{"compound": "HfZrNi2Si4", "space_group": "No. 6", "system": "ε_biax = -1.5% in the (001) plane", "method": "RPBE", "near-Fermi-level density of states (DOS, window half-width ≈ 0.2 eV) [states/eV per atom]": 0.253}
{"compound": "InAlN2", "space_group": "P3m1", "method": "PBEsol", "atomic volume [Å³/atom]": 13}
{"compound": "Mo2WN3", "space_group": "No. 187", "system": "using the Mo2CrN3 cell parameters", "method": "r2SCAN", "calculated bandgap energy [eV]": 0.0}
{"compound": "beta-Si3N4", "system": "ε_biax = -1.6% in the (0001) plane", "expt.": "unstrained Si3N4 (P63/m): volume = 10.40 Å³/atom (295 K, diffraction)", "method": "MACE-MPA-0 (machine-learned potential)", "atomic volume [Å³/atom]": 10}
{"compound": "Fe2PtPd", "space_group": "No. 47", "method": "MACE-MPA-0 (machine-learned potential)", "bulk elastic modulus [GPa]": 187}
{"compound": "GeSi3", "space_group": "No. 115", "system": "+2% (100) biaxial strain, out-of-plane dimension fixed", "method": "PBE", "lowest q = 0 optical phonon frequency ν_opt (minus sign if imaginary) [cm^-1]": 129.2}
{"compound": "Zn4Te3Se", "space_group": "No. 215", "method": "HSE06+D3(BJ)", "calculated minimum vertical band gap [eV]": 2.189}
{"compound": "NiAs-type MoN", "space_group": "No. 194", "system": "+0.5% uniaxial strain parallel to [0001]", "method": "MACE-MPA-0 (machine-learned potential)", "lowest q = 0 optical phonon frequency ν_opt (minus sign if imaginary) [cm^-1]": 57.57}
{"compound": "SbGaPAs", "space_group": "No. 6", "method": "PET-MAD-S 1.6 (machine-learned potential)", "ΔHf [eV/atom]": 0.0}
{"compound": "Be5CoO6", "space_group": "No. 8", "method": "LDA", "remark": "not the ground state", "ΔHf [eV/atom]": -2.6}
{"compound": "HfVNiSi4", "space_group": "No. 63", "method": "PBE", "ΔHf [eV/atom]": -0.5}
{"compound": "Mo7CrN8", "space_group": "No. 25", "system": "ε_biax = +2.4% in the (001) plane", "method": "MACE-MPA-0 (machine-learned potential)", "energy relative to the unstrained structure [meV/atom]": 25.88, "mean biaxial stress (tension positive) [GPa]": 17.03}
{"compound": "Sr3Mg2Eu2P6", "space_group": "No. 55", "method": "PBE+U", "length of lattice vector a [angstrom]": 11.91, "b [angstrom]": 13.35, "c [angstrom]": 4.276}
{"compound": "CsCl-type YRh", "method": "PBEsol", "remark": "doubtful", "near-Fermi-level density of states (DOS, window half-width ≈ 0.2 eV) [states/eV per atom]": 0.360, "mean Fermi speed [10⁵ m/s]": 3.693}
{"compound": "A15 Mo3Ga", "space_group": "No. 223", "system": "ε_biax = +2.4% in the (110) plane", "method": "PBEsol", "near-Fermi-level density of states (DOS, window half-width ≈ 0.2 eV) [states/eV per atom]": 0.469, "energy relative to the unstrained structure [meV/atom]": 21.72, "mean biaxial stress (tension positive) [GPa]": 9.748}
{"compound": "Os2FeSn", "space_group": "No. 225", "method": "LDA", "calculated bandgap energy [eV]": 0.0}
{"compound": "Ni", "space_group": "Fm-3m", "system": "-2.25% uniaxial strain along [110]", "expt.": "unstrained Ni (Fm-3m): volume = 10.94 Å³/atom (293 K, diffraction)", "method": "PBEsol", "atomic volume [Å³/atom]": 10}
{"compound": "NbSiC2", "space_group": "No. 186", "method": "PBEsol", "density [g/cm3]": 4.944, "mean nearest-neighbor separation [angstrom]": 1.954, "length of lattice vector a [angstrom]": 3.202, "c [angstrom]": 10.97, "average nearest-neighbor distance at the 4-coordinate Nb site [angstrom]": 2.074}
{"compound": "Mn3Fe2Ni", "space_group": "Pmm2", "method": "MACE-MPA-0 (machine-learned potential)", "remark": "without LO-TO splitting", "maximum zone-center phonon frequency (no LO-TO splitting) [cm^-1]": 220}
{"compound": "GdPt2AgZn2", "space_group": "Imm2", "method": "PET-OMat-S (machine-learned potential)", "atomic volume [Å³/atom]": 18}
{"compound": "WMo3S4Se4", "space_group": "P3m1", "system": "-3% uniaxial strain along [11-20]", "method": "PET-MAD-S 1.6+D3(BJ) (machine-learned potential)", "atomic volume [Å³/atom]": 19}
{"compound": "In2PAs", "space_group": "No. 156", "method": "mBJ", "calculated minimum vertical band gap [eV]": 1.049}
{"compound": "TaNbCo6", "space_group": "No. 123", "method": "PBEsol", "atomic volume [Å³/atom]": 12}
{"compound": "cubic SrTiO3", "space_group": "Pm-3m", "system": "-1% uniaxial strain along [001]", "expt.": "unstrained SrTiO3 (Pm-3m): band gap = 3.2 eV (powder, photoelectrochemical photocurrent spectrum)", "method": "r2SCAN", "calculated bandgap energy [eV]": 2.3}
{"compound": "Ba2SrSi6N2O12", "space_group": "P3", "system": "at 6 GPa", "method": "PBE", "hole effective mass (harmonic mean over directions) [m_0]": 1.963}
{"compound": "Mo4S3Se3Te2", "space_group": "No. 6", "system": "ε_biax = -2% in the (001) plane", "method": "PET-MAD-S 1.6+D3(BJ) (machine-learned potential)", "energy relative to the unstrained structure [meV/atom]": 9.640, "mean biaxial stress (tension positive) [GPa]": -3.913}
{"compound": "CuPt-ordered InGaSb2", "system": "at a pressure of 6 GPa", "expt.": "Ga0.5In0.5Sb (alloy, F-43m) at ambient pressure: band gap = 0.43 eV", "method": "BLYP", "calculated bandgap energy [eV]": 0.0}
{"compound": "ScGaO3", "space_group": "Cm", "method": "r2SCAN", "remark": "doubtful", "hole effective mass (harmonic mean over directions) [m_0]": 1.949}
{"compound": "Na2H4NiSe2O10", "space_group": "P-1", "system": "+1% biaxial strain in the (100) plane", "method": "PBE", "largest atomic spin magnetic moment [μ_B]": 1.607, "energy relative to the unstrained structure [meV/atom]": 0.294, "mean biaxial stress (tension positive) [GPa]": 0.726}
{"compound": "CsSr2AsI2", "space_group": "No. 187", "method": "GW (G0W0 from PBE)", "calculated minimum vertical band gap [eV]": 1.284}
{"compound": "InGa2N3", "space_group": "P3m1", "method": "PBEsol", "hole effective mass (harmonic mean over directions) [m_0]": 0.333}
{"compound": "YScGa4N6", "space_group": "No. 8", "method": "PBEsol", "hole effective mass (harmonic mean over directions) [m_0]": 1.458}